Computed values

1. trigonal Ba3FeNb2O9 [P-3m1]: HSE volume 13.7 Å³ per atom
2. monoclinic LaTaO4 [C2/c]: HSE volume 13.7 Å³ per atom [experimental value: LaTaO4 (Cmc21): volume = 13.72 Å³/atom (diffraction)]
3. hexagonal Ba2Au2SnAs [P-6m2], (11-20) surface, 6.9 Å thick layer: GGA-PBEsol work function 3.41 eV
4. monoclinic Rb2NaMnO4 [P2_1/m]: HSE volume 17.7 Å³ per atom [experimental value: volume = 17.55 Å³/atom (293 K, diffraction)]
5. rhombohedral Zr2TiVN4 [R3m], (11-20) surface, 6.2 Å thick layer: HSE work function 2.88 eV
6. Hf6CN2 [P-31m], (11-20) surface, 5.6 Å film: HISS work function 3.39 eV
7. orthorhombic Pt3Sn2 [Cmcm], neutral Sn vacancy (8-fold site), supercell of 30 atoms: r2SCAN+D3(BJ)-ATM density of states within about 0.4 eV of the Fermi level 0.378 states/eV per atom
8. monoclinic Mg2TaN3 [C2/m], Ta-site Mo, 1 out of 6: HSE (remark: doubtful) computed widest gap near the Fermi level 0.873 eV
9. cubic Fr3IrF6 [Fm-3m], (110) surface, 10.2 Å thick layer: PET-MAD-S 1.6 (machine-learned potential) surface energy 0.27 J/m²
10. monoclinic Zr2CoSi2 [C2/m], (010) surface, 3.8 Å thick layer: HSE12s density of states within about 0.2 eV of the Fermi level 0.625 states/eV per atom
11. hexagonal Ba3AlN3 [P6_3/m], (0001) surface, 11.1 Å thick layer: HSE (remark: doubtful: it includes the strain energy of another functional's geometry) surface energy 0.40 J/m²
12. tetragonal Si5C3 [I-42m], Si-site Sb (4-fold site), doped with 10% antimony: r²SCAN computed gap between filled and empty levels 0.000 eV
13. hexagonal MgAl2B6 [P6/mmm], (10-10) surface, 9.1 Å thick layer: MS-B86bl (remark: doubtful: it includes the strain energy of another functional's geometry) surface energy 2.76 J/m²
14. orthorhombic Ta3Ag2 [Fmmm]: r²SCAN lattice constant a 4.755 Å, lattice constant b 4.756 Å, lattice constant c 15.51 Å, density 14.37 g/cm³, mean distance to the nearest neighbour 2.809 Å, mean distance from Ag to its 14 nearest neighbours 3.030 Å
15. trigonal ordered K1.5Na1.5Bi [P3m1], (11-20) surface, 11.3 Å thick layer: r2SCAN+SOC (remark: doubtful: it includes the strain energy of another functional's geometry) surface energy 0.29 J/m²
16. hexagonal ScTe [P6_3/mmc], Sc-site W, doped with 6.25% tungsten: LDA density of states within about 0.4 eV of the Fermi level 0.761 states/eV per atom